Simulation summary

hybrid DFT (HSE06) predicts that SnGe2SeTe2 (P-3m1) has a calculated min. direct gap of 0.212 eV.

In the lab, unstrained SiC (P63mc) shows a volume of 10.34 Å³/atom (diffraction). DFT (r2SCAN) gives 2H-SiC (P63mc) (+1% biaxial strain in the (0001) plane) an average volume per atom of 11 Å^3/atom.

PET-OMat-S (machine-learned potential) predicts that TiNbRu2 (P4/mmm) has an isotropic shear modulus μ (Hill approximation) of 80.81 GPa, a VRH Young's modulus of 215.7 GPa, an elastic stiffness constant C11 of 341.2 GPa, an elastic stiffness constant C12 of 136.1 GPa, an elastic stiffness constant C13 of 174.0 GPa and an elastic stiffness constant C33 of 302.1 GPa.

rev-vdW-DF2 gives WReS2Se2 (P3m1) a N(E) within ~0.2 eV of EF of 0.525 states/eV per atom.

DFT (r2SCAN) gives CaI2 (Pnnm) (-0.8% uniaxial strain along [010]) an elastic strain energy of 0.156 meV atom⁻¹ and a uniaxial normal stress (compression negative) of -0.150 GPa.

In experiments on Cu (Fm-3m), the density is 8960 kg/m³, or 8.96 g/cm³ (at STP) and a = 3.615 Å (polycrystal, electropolished, commercial-purity copper M1, X-ray diffraction). DFT-PBEsol predicts that Cu (Fm-3m) has a theoretical density of 9.232 g cm⁻³, a mean nearest-neighbour distance of 2.528 Å, a unit cell dimension a of 3.576 Å and a mean Cu-site bond distance (CN = 12) of 2.528 Å.

EAM (force field) predicts that WCuAl10 (R-3) has a lowest Γ-point phonon frequency excluding acoustic modes (imaginary reported as negative) of 56.29 1/cm.

DFT-PBE predicts that Sr4CoPd4P5 (Cmcm) has a heat of formation of -0.9 eV/atom.